compound & space group & system & method & theoretical band gap [eV] & experiment \\
\hline
rhombohedral NiCo & R-3m & - & hybrid DFT (HSE06) & 0.00 & - \\
monoclinic BaPt$_{2}$GeBi & P2$_{1}$/m & - & HISS+SOC & 0.00 & - \\
tetragonal AgNa$_{2}$Cl$_{3}$ & I4/mmm & - & DFT (r2SCAN) & 2.51 & - \\
triclinic Cu$_{2}$SrBaO$_{8}$ & P1 & - & hybrid DFT (HSE06) & 2.36 & - \\
tetragonal Sn$_{2}$InY$_{2}$ & P4/mbm & - & OFR2 & 0.00 & - \\
orthorhombic Al$_{2}$CuNi$_{3}$ (100) & Cmmm & 6.9 Å thick film & HSE12s & 0.00 & - \\
tetragonal Lu$_{2}$Ba$_{3}$O$_{6}$ & I4/mmm & - & HISS+SOC & 4.51 & - \\
trigonal ZnVSrF$_{6}$ & P312 & - & r2SCAN+rVV10 & 1.15 & - \\
La3Al4Ge2 & C2/m & (010) surface, 6.5 Å film & rev-vdW-DF2 & 0.00 & - \\
Ba9Ga4 & I4/m & (101) surface, 10.4 Å film & hybrid DFT (HSE06) & 0.00 & - \\
rhombohedral Sn$_{3}$AgAu$_{3}$ & R-3 & - & HISS & 0.00 & - \\
monoclinic Bi$_{2}$Te$_{2}$Se (100) & P2$_{1}$/m & 12.3 Å thick film & HISS & 0.99 & bulk Bi2Te2Se (kawazulite, rhombohedral tetradymite-type, R-3m): band gap 0.3 eV (single crystal, 295 K, infrared reflectance with Kramers-Kronig analysis) \\
orthorhombic Ni$_{5}$V (100) & Cmmm & 3.5 Å thick film & hybrid DFT (HSE06) & 0.00 & - \\
orthorhombic Ga$_{5}$Rh$_{6}$Sc (010) & Cmmm & 19.2 Å thick film & hybrid DFT (HSE06) & 0.00 & - \\
MnPd2Ga & I4/mmm & (100) surface, 5.9 Å film & PBEsol+DMFT & 0.00 & - \\
AuIn4Sb & R-3m & (11-20) surface, 9.2 Å film & HSE12s & 0.00 & - \\
monoclinic Sr$_{4}$PSbICl & P2/m & - & SCAN & 1.43 & - \\
K2TeCl4I2 & I4/mmm & - & RS-DDH & 3.18 & - \\
Ti8Zn & I4/mmm & - & DFT (PBEsol) & 0.00 & - \\
orthorhombic strontium tungsten oxide (110) & Cmc2$_{1}$ & 11.2 Å thick film & hybrid DFT (HSE06) & 4.69 & - \\
monoclinic Al$_{4}$Ni$_{4}$CoTi (010) & Cm & 6.1 Å thick film & HISS & 0.00 & - \\
Ba2CaReO6 & I4/m & (100) surface, 5.9 Å film & optB88-vdW & 0.00 & - \\
Mo2Se3Te & P2/m & sheet, 1 layer & HSE06+D3 & 1.92 & Mo2Se3Te (alloy, P63/mmc): optical gap 1.42 eV (1 layer, photoluminescence peak) \\
orthorhombic Sc$_{3}$GeTe$_{2}$ (001) & Fddd & 12.0 Å thick film & HISS & 0.00 & - \\